Simulation summary

| Compound | Space group | System | Method | Result | experiment |
|---|---|---|---|---|---|
| monoclinic RuPd₃Pt₂Si₃ | Pm | -1.5% uniaxial strain parallel to [100] | r2SCAN | a 6.054 Å; unit-cell edge length b 3.707 Å; lattice constant c 6.219 Å; theoretical density 11.43 g/cm³; mean distance to the closest neighbouring atom 2.408 Å; minimum first-shell distance around Si 2.343 Å | - |
| orthorhombic InSr₂LiSb₂ | Pmn2₁ | [010], [001] shear strain component = +2.25% | PET-MAD-S 1.6 (machine-learned potential) | total energy per atom referenced to zero strain 0.776 meV per atom; shear stress 0.353 GPa | - |
| monoclinic Ni₂Co₂SiGe | Pm | -0.75% uniaxial strain parallel to [001] | PBE | average volume per atom 11 Å^3/atom | - |
| CsCl-type CsBr | Pm-3m | - | PET-MAD-S 1.6 (machine-learned potential) | average volume per atom 40 Å^3/atom | - |
| CsCl-type RuSi | - | - | SevenNet-0 (machine-learned potential) | ΔHf -0.6 eV/atom | RuSi (phase not stated): formation enthalpy = -67 kJ/mol (298 K) |
| Sn2Ge5Si | R3m | - | LDA | average volume per atom 24 Å^3/atom | - |
| monoclinic Hg₂Zn₂Se₃Te | Pm | +2.4% uniaxial strain parallel to [100] | Stillinger-Weber (force field) | total energy per atom referenced to zero strain 3.387 meV per atom; uniaxial stress (tension positive) 1.725 GPa | - |
| cubic AuAl₃ | Pm3̄m | - | EAM (force field) | lowest optical phonon frequency at Γ (imaginary shown as negative) 117.6 cm^-1 | - |
| trigonal AlGaYN₃ | P3m1 | - | PET-MAD-S 1.6+D3(BJ) (machine-learned potential) | lowest optical phonon frequency at Γ (imaginary shown as negative) 103.2 cm^-1 | - |
| monoclinic BiAl₂Br | Cm | - | PBE+D3(BJ) | average distance from the Bi site to its first coordination shell 2.817 Å | - |
| monoclinic LuY₂LaO₆ | Cm | biaxial ε∥ = -0.75%, (100) plane | PBE | a 13.55 Å; unit-cell edge length b 3.518 Å; lattice constant c 6.709 Å; theoretical density 6.781 g/cm³; mean distance to the closest neighbouring atom 2.233 Å; minimum first-shell distance around O 2.174 Å | - |
| B2 CuPd | - | - | LDA | average volume per atom 13 Å^3/atom | volume = 13.34 Å³/atom (diffraction) |
| hexagonal BP | P6₃/mmc | - | PBE+D3(BJ) | theoretical density 2.256 g/cm³; mean distance to the closest neighbouring atom 1.847 Å; a 3.198 Å; lattice constant c 6.943 Å; shortest distance between boron and a neighbouring atom 1.847 Å | BP (F-43m): density = 2.9 g/cm³ |
| orthorhombic Ti₃SrBa₂O₉ | Amm2 | - | MACE-MPA-0+D3(BJ) (machine-learned potential) | lowest optical phonon frequency at Γ (imaginary shown as negative) -87.31 cm^-1 | - |
| tetragonal Ba₂SbTaO₆ | P4/mmm | at 8 gigapascals | PET-MAD-S 1.6 (machine-learned potential) | average volume per atom 14 Å^3/atom | - |
| orthorhombic Al₃InP₂As₂ | Pmm2 | biaxial ε∥ = -1.5%, (010) plane | GFN1-xTB (tight binding) | average volume per atom 22 Å^3/atom | - |